GGA-PBEsol gives monoclinic CdSnAsSb (Cc) a lowest optical phonon at the zone centre (negative if imaginary) of 34.60 cm⁻¹.
HSE06 predicts that orthorhombic YAlO3 (Pnma) (biaxially strained by +0.5% in the (001) plane) has a calculated smallest direct gap of 7.516 eV, an energy relative to the unstrained cell of 0.500 meV/atom and a mean in-plane stress, positive in tension of 1.861 GPa.
GGA-PBEsol gives tetragonal AgCu2SnSe4 (I-42m) a density of states within about 0.2 eV of the Fermi level of 0.521 states/eV per atom.
As measured, CaC2 (I4/mmm) has a highest zone-centre phonon of 1860 cm⁻¹ (powder). GGA-PBEsol predicts that tetragonal CaC2 (I4/mmm) (remark: without LO-TO splitting) has a top optical phonon of 1862 cm⁻¹.